Measurements on LaAlGe (I41md) find a volume of 23.23 Å³/atom (diffraction). At the PET-OMAD-S (machine-learned potential) level, lanthanum aluminum germanide [I4₁md] shows a cell volume per atom of 22.9 Å3/atom.
At the PBEsol level, MnPt₅ [Cmmm] shows a cell volume per atom of 14.7 Å3/atom.
At the PBEsol level, CaLaMg₄As₄ [C2/m] shows a cell volume per atom of 23.3 Å3/atom.
According to PBEsol, Zr₂Cu₂GeSiP₂ [P-4m2] has a cell volume per atom of 15.0 Å3/atom.
According to MACE-MPA-0 (machine-learned potential), ZrIrCuIn [F-43m] has a cell volume per atom of 17.3 Å3/atom.
According to HSE06, Pt5Sn [P-1] has a cell volume per atom of 15.9 Å3/atom.
According to PET-MAD-S 1.6 (machine-learned potential), Ca2PdH4 [I4/mmm] has a cell volume per atom of 12.4 Å3/atom.
At the r2SCAN level, B₂Ga₄As₃Sb₃ [P3m1] shows a cell volume per atom of 22.7 Å3/atom.
According to Stillinger-Weber (force field), Zn₃HgS₄ [P-43m] has a cell volume per atom of 21.2 Å3/atom.
According to r2SCAN+SOC, Mg₂La₂Ag₂Si₃Ge [C2] has a cell volume per atom of 20.7 Å3/atom.
At the CAM-B3LYP level, Zr2PtNiGe2 [R3m] shows a cell volume per atom of 18.2 Å3/atom.
According to PBEsol, Zn₂GeSiN₄ [I-4] has a cell volume per atom of 10.7 Å3/atom.